DFT-PBEsol gives a neutral K vacancy (VK) in KInH (R-3m) (24-atom cell, from the pure elements) a formation energy of 1.03 eV.
optB88-vdW gives a (101)-oriented SrRuGa surface (P4/nmm) (11.3 Å film) a density of states within about 0.2 eV of the Fermi level of 0.576 states/eV per atom.
hybrid DFT (HSE06) predicts that a (100)-oriented Zr4NiCu surface (I422) (9.8 Å film) (remark: doubtful: it includes the strain energy of another functional's geometry) has a surface energy of 1.86 J/m².
hybrid DFT (HSE06) gives a neutral Rh vacancy in HfRh2Zn (P4/mmm) (32-atom cell, from the pure elements) (remark: doubtful: it includes the strain energy of another functional's geometry) a formation energy of 3.33 eV.
hybrid DFT (HSE06) gives a (001)-oriented Pb3S2Br2 surface (C2/m) (7.6 Å film) an ionization potential of 6.04 eV.
DFT-PBEsol gives Ti2PdCu2 (P4/nmm) a density of states within about 0.2 eV of the Fermi level of 0.534 states/eV per atom, a shear modulus (Hill average) of 63.22 GPa, a Young's modulus (Hill average) of 167.7 GPa, an elastic constant C11 of 196.2 GPa, an elastic constant C12 of 157.2 GPa and an elastic constant C13 of 121.7 GPa.
optB86b-vdW gives Ga substituting for Ti in ZrTiSe4 (P2/m) (1 in 4) (remark: doubtful: it includes the strain energy of another functional's geometry) a substitution energy of 2.94 eV.
evGW0@r2SCAN predicts that S substituting for Se (next to 1 Cd, 2 Hg and 1 Zn) in Cd2HgZn3Se6 (Cm) (1 in 18) has a theoretical widest gap near the Fermi level of 1.429 eV and a theoretical gap between filled and empty levels of 1.429 eV.
DFT (r2SCAN) gives a neutral In vacancy in Mg3Ni2In2 (R-3m) (28-atom cell, from the pure elements) a formation energy of 2.01 eV.
HISS predicts that Ti substituting for Zr in HfZrIr6 (P4/mmm) (1 in 4) has a density of states within about 0.4 eV of the Fermi level of 0.441 states/eV per atom.
DFT (LDA) gives the (110) surface of PbBiO2Cl (Cmcm) (5.1 Å film) an electron affinity of 3.06 eV.
B3LYP predicts that wurtzite-derived Mg2PN3 has a theoretical widest gap near the Fermi level of 5.618 eV and a theoretical gap between filled and empty levels of 5.618 eV. When it is measured, the band gap is 5.0 eV (powder, diffuse reflectance).
DFT-PBEsol gives a (001)-oriented Pd3AuZn surface (C2/c) (6.8 Å film) a surface energy of 1.42 J/m².
DFT-PBEsol predicts that a (001)-oriented PbSn2S2Se surface (Cmc21) (8.8 Å film) has a surface energy of 0.22 J/m².
MS1 predicts that a substitutional S impurity at the O site (SO) (site 3 of 3) in C-type Lu2Si2O7 (1 in 28) (remark: doubtful: it includes the strain energy of another functional's geometry) has a substitution energy of 4.15 eV.
RS-DDH predicts that BaI2O6 (C2/c) has a theoretical widest gap near the Fermi level of 6.317 eV and a theoretical gap between filled and empty levels of 6.317 eV.
WC gives the (010) surface of Pb5SSe2Te2 (Immm) (9.3 Å film) (remark: doubtful: it includes the strain energy of another functional's geometry) a surface energy of 0.29 J/m².
GAM predicts that Pb substituting for In (next to 1 As and 3 P) in In2Ga4PAs5 (P3m1) (1 in 8) (remark: doubtful: the moment doesn't fit the electron count, so bands are partly filled on this k-mesh) has a net spin moment of the cell of 0.556 μB and a largest spin moment on one atom of 0.065 μB.
DFT (r2SCAN) gives Fe3Pd2 (P4/mmm) a formation energy of -0.09 eV per atom.
MACE-MPA-0 (machine-learned potential) gives Fe2Ru4MgGa (P4/mmm) a volume of 13.7 Å³ per atom.
r2SCAN+SOC predicts that Ir2In3 (P-3m1) has a theoretical band gap of 0.00 eV.
hybrid DFT (HSE06) gives a (101) thin film of La2PdGa10 (about 13 Å thick (on the ordered crystal's own axes), with Al for the outermost Ga) a work function of 4.08 eV.
OFR2 predicts that ZrTa2Ir9 (P4/mmm) has a density of states within about 0.4 eV of the Fermi level of 0.484 states/eV per atom.
PET-OMat-S (machine-learned potential) gives the (100) surface of FePd3 (I4/mmm) (5.8 Å film) a surface energy of 1.64 J/m².